Formula, Symmetry, System, Method, Remark, Result, experiment
rhombohedral ZnCdTe₂, R3m, "(112̄0) surface plane, 6.6 Å thick layer", RPBE, -, electron affinity χ 3.33 eV, -
trigonal ZrSSe, P3m1, "nanosheet, 2L", PBE+D3(BJ), doubtful, valence band maximum below the vacuum level 5.72 eV, -
beta-RuP₄, -, "(001) surface plane, 18.6 Å thick layer", DFT-PBE, -, computed direct band gap 0.468 eV, "bulk RuP4 (h, triclinic, P-1): band gap = 0.64 eV (powder, 400 to 550 K, thermal gap, twice the resistivity activation energy, resistivity vs temperature)"
CaC2-type BaO₂, -, "(110) surface plane, 8.0 Å thick layer", HSE06@PBE, -, valence band maximum below the vacuum level 4.46 eV, -
orthorhombic Ti₂ZrO, Cmmm, "(100) surface plane, 11.7 Å thick layer", DFT-PBE, -, "near-Fermi-level density of states (DOS, window half-width ≈ 0.2 eV) 0.982 states/eV per atom", -
rhombohedral NbTaLi₂O₆, R3, "Ti_Nb center, sublattice concentration 1/4", DFT-HSE06, -, computed widest band gap in the vicinity of the Fermi level 4.597 eV; computed ε(lowest unoccupied) − ε(highest occupied) 0.000 eV; net μ_spin per cell 1 μ_B; maximum local spin moment 0.126 μ_B, -
Pd3P, Pnma, -, DFT-PBE, -, "near-Fermi-level density of states (DOS, window half-width ≈ 0.4 eV) 0.388 states/eV per atom", -
monoclinic Hf₂S₃Se, Cm, "nanosheet, 2L", PBEsol+D3(BJ), -, electron affinity χ 5.27 eV, -
Si3GeSn2, P3m1, "neutral Sn vacancy (site 2 of 2), 24-atom cell", DFT-r2SCAN, -, "near-Fermi-level density of states (DOS, window half-width ≈ 0.4 eV) 0.258 states/eV per atom", -
CdHgTe2, Cm, -, MACE-MPA-0 (machine-learned potential), -, formation enthalpy -0.34 eV per atom, -
tetragonal Pd₂Co₃, I4/mmm, -, MACE-MPA-0 (machine-learned potential), -, second-order elastic constant C44 115.2 GPa; ν_VRH 0.290; longitudinal sound speed in the polycrystalline material 5.345 km s⁻¹; transverse wave speed c_T in a polycrystalline solid 2.907 km s⁻¹; θ_D^el 411.4 K, -
orthorhombic Mo₃TaTi₂, Cmmm, -, PET-OMAD-S (machine-learned potential), -, lowest zone-center optical phonon frequency (negative if imaginary) 56.77 cm-1, -
Sn5S7Se3, P3m1, -, PBE+D3(BJ), -, formation enthalpy -0.47 eV per atom, -
CoPt, -, "(001) film, about 9 Å thick ({311} on the underlying cubic axes)", DFT (LDA), -, "near-Fermi-level density of states (DOS, window half-width ≈ 0.2 eV) 1.331 states/eV per atom; spin polarization near the Fermi level -66.46 %; maximum local spin moment 1.880 μ_B", -
Ga₃Ta, -, "(100) slab, thickness ≈ 10 Å", DFT-PBEsol, -, work function φ 4.51 eV, -
monoclinic Ge₃SiO₈, P2/m, "Vac_Ge× center (site 2 of 2), calculated in a cell of 48 atoms", DFT-PBE, -, average outward movement of the atoms coordinating the defect site 0.060 Å; maximum host-atom displacement 0.080 Å, -
trigonal Mg₃P₂, P3̄m1, "(112̄0) surface plane, 8.3 Å thick layer", DFT-PBEsol, -, surface energy 0.94 J m-2, -
rhombohedral AlTlSSe, R3m, "(112̄0) surface plane, 5.5 Å thick layer", DFT-PBEsol, -, surface energy 0.31 J m-2, -
tetragonal TiNF, I4₁md, "In_Ti center, sublattice concentration 1/10", DFT (LDA), "doubtful: the moment doesn't fit the electron count, so bands are partly filled on this k-mesh", net μ_spin per cell 0.873 μ_B; maximum local spin moment 0.237 μ_B, -
AgCd2AlTe4, Pmm2, -, DFT-PBEsol, -, "near-Fermi-level density of states (DOS, window half-width ≈ 0.4 eV) 0.044 states/eV per atom", -
orthorhombic SnPbCs₂I₃Cl₃, Pmmm, -, PET-OMat-S (machine-learned potential), -, G_Hill 7.57 GPa; modulus of elasticity (Hill average) 19.88 GPa; frequency of the highest optical mode at Γ in the computed cell 117.3 cm-1; ν_VRH 0.313; longitudinal sound speed in the polycrystalline material 2.622 km s⁻¹; transverse wave speed c_T in a polycrystalline solid 1.368 km s⁻¹, -
CaZrAl2Pb2, I4mm, "(100) surface, 4.3 Å film", DFT-PBEsol, -, work function φ 3.47 eV, -
NaZnAs, P4/nmm, "neutral Na-on-As antisite, under +2.25% of biaxial strain in the (001) plane, 24-atom cell, from the pure elements", DFT-PBEsol, -, ΔE_f 2.62 eV, -
hexagonal TiSeTe, P6̄m2, "Sb_Te center, sublattice concentration 1/8", optB88-vdW, -, "near-Fermi-level density of states (DOS, window half-width ≈ 0.4 eV) 0.714 states/eV per atom", -
Sr2Ca2SnGe, Pmn21, -, PET-OMat-S (machine-learned potential), -, incompressibility 29 GPa, -
CsI, -, "(110) slab, approximately 10 Å thick, with Tl on the outermost Cs sites", DFT-PBEsol, -, computed band gap 1.81 eV, -
monoclinic Ge₂SSe, P2₁/m, "nanosheet, layer count 1", HSE06@PBE, -, computed band gap 1.83 eV, "bulk Ge2SSe (alloy, Pnma): band gap = 1.28 eV (optical absorption)"
Hf2ZrTa3N6, P3m1, "P substituting for N (site 6 of 6), 1 in 24", DFT-r2SCAN, -, energy of substitution 3.73 eV, -
GeCrTe3, R-3, -, DFT-r2SCAN, doubtful: the gap is so narrow that the bands may be inverted, directional harmonic mean hole mass ⟨1/m_h*⟩⁻¹ 0.430 m_e, -
hexagonal CuCo, P6̄m2, -, DFT-PBE, -, formation enthalpy 0.15 eV per atom, -
monoclinic Ir₃RhO₈, P2/m, "Vac_O× center (site 2 of 4), 24-site supercell, all Δμ = 0 relative to the elemental phases", DFT-PBE, -, ΔE_f 3.07 eV, -
cubic In, Im3̄m, -, DFT-r2SCAN, -, unit cell dimension a 3.770 Å; theoretical density 7.118 g/cm^3; mean nearest-neighbour distance 3.265 Å; average nearest-neighbor distance around In (CN = 8) 3.265 Å, "In (I4/mmm): density = 7.28 g/cm³ (298 K, from structural data)"